Computed values

- Ba2Cu2VF12 (space group P-1): r2SCAN+U mean atomic volume 13.5 Å^3/atom
- SmVSb3 (space group Pbcm): r2SCAN mean atomic volume 24.9 Å^3/atom
- Pt4Si (space group P4/nmm): r2SCAN mean atomic volume 15.4 Å^3/atom
- ordered Cd0.8Zn0.2Te (space group R3m): r2SCAN+rVV10 mean atomic volume 33.3 Å^3/atom
- TiSe (space group Pnma): r2SCAN mean atomic volume 17.6 Å^3/atom [experiment: volume 17.56 Å³/atom (diffraction)]
- Li3SrCuN2 (space group Imma): r2SCAN mean atomic volume 13.7 Å^3/atom
- YS2 (space group P21/c): r2SCAN mean atomic volume 20.2 Å^3/atom
- Li2ZrS3 (space group C2/m): r2SCAN mean atomic volume 18.0 Å^3/atom
- FePd6Au (space group P4/mmm): r2SCAN mean atomic volume 15.0 Å^3/atom
- Li3V5O10 (space group P-1): r2SCAN+U mean atomic volume 10.1 Å^3/atom
- SrMg5Bi4 (space group P-3m1): r2SCAN+rVV10 mean atomic volume 29.6 Å^3/atom
- W2Al (space group I4/mmm): r2SCAN mean atomic volume 15.6 Å^3/atom
- Sn5Se6 (space group C2/m): r2SCAN mean atomic volume 27.6 Å^3/atom
- TbVO3 (space group Pnma): r2SCAN+U mean atomic volume 11.3 Å^3/atom
- Pr2Mn3CoGe4 (space group P-4m2): r2SCAN mean atomic volume 18.6 Å^3/atom
- Y2O2(CN2) (space group P63/mmc): r2SCAN mean atomic volume 13.9 Å^3/atom